Rh2O3(II)-type In₂O₃
functional: PBE0
calculated bandgap energy: 3.20 eV
lab value: In2O3 (cubic bixbyite, Ia-3): band gap 2.9 eV

Ge₃PbC₄ (space group Pm, no. 6)
functional: GFN1-xTB (tight binding)
average DOS within approximately ±0.2 eV of the Fermi level: 0.227 states/eV per atom

Cu₂Al₇ (space group P-31m, no. 162)
functional: r2SCAN meta-GGA
mean atomic volume: 14.8 Å³/atom

SrMgPdSi₂ (space group I-4m2, no. 119)
functional: DFT (PBEsol)
average DOS within approximately ±0.2 eV of the Fermi level: 0.315 states/eV per atom
Hill-averaged shear modulus G_H: 50.09 GPa
VRH Young's modulus: 124.8 GPa
elastic constant C11: 130.9 GPa
elastic constant C12: 47.02 GPa
elastic constant C13: 57.02 GPa

KGeP (space group P63mc)
functional: r2SCAN meta-GGA
mean atomic volume: 25.1 Å³/atom

Ca2MgAl6C6 (space group P-31m)
functional: DFT (PBEsol)
remark: doubtful
hole effective mass (harmonic mean over directions): 0.493 m₀

LiAuH₂ (space group R-3m, no. 166), uniaxially strained by -3% along [0001]
functional: r2SCAN meta-GGA
total energy per atom referenced to zero strain: 3.045 meV per atom
applied uniaxial stress (σ > 0 for tension): -2.966 GPa

KVOBr₃Cl (space group P1, no. 1)
functional: PBEsol+DMFT
highest long-lived on-site d-electron moment in the paramagnetic (PM) phase: 0.023 Bohr magnetons
maximum equal-time d-shell moment: 1.564 Bohr magnetons